Computed values

When CdTe (cadmium(II) telluride) is calculated with PET-MAD-S 1.6 (machine-learned potential), the bulk modulus is 37 GPa. When it is measured, the bulk modulus is 42 GPa (zincblende, powder, high-pressure XRD).